Benchmark for RbAuBr4 (P21/c)

### Formation energy
| source | value | notes |
|---|---|---|
| DFT-r2SCAN | -0.883 eV/atom | calculated |
| PET-OMat-S (machine-learned potential) | -0.919 eV/atom | calculated |
| r2SCAN+rVV10 | -0.855 eV/atom | calculated |
| HSE06+D3 | -0.804 eV/atom | calculated |
| DFT-PBEsol | -0.891 eV/atom | calculated |
| experiment | -497.5 kJ/mol, or -0.8594 eV/atom | formation enthalpy, isoperibol solution calorimetry |

### Volume
| source | value | notes |
|---|---|---|
| r2SCAN+rVV10 | 32.58 Å³/atom | calculated |
| PET-OMat-S (machine-learned potential) | 37.61 Å³/atom | calculated |
| DFT-PBEsol | 33.17 Å³/atom | calculated |
| DFT-HSE06 | 36.94 Å³/atom | calculated |
| HSE06+D3 | 32.07 Å³/atom | calculated |
| PET-MAD-S 1.6 (machine-learned potential) | 34.43 Å³/atom | calculated |
| DFT-r2SCAN | 34.68 Å³/atom | calculated |
| experiment | 33.87 Å³/atom | diffraction |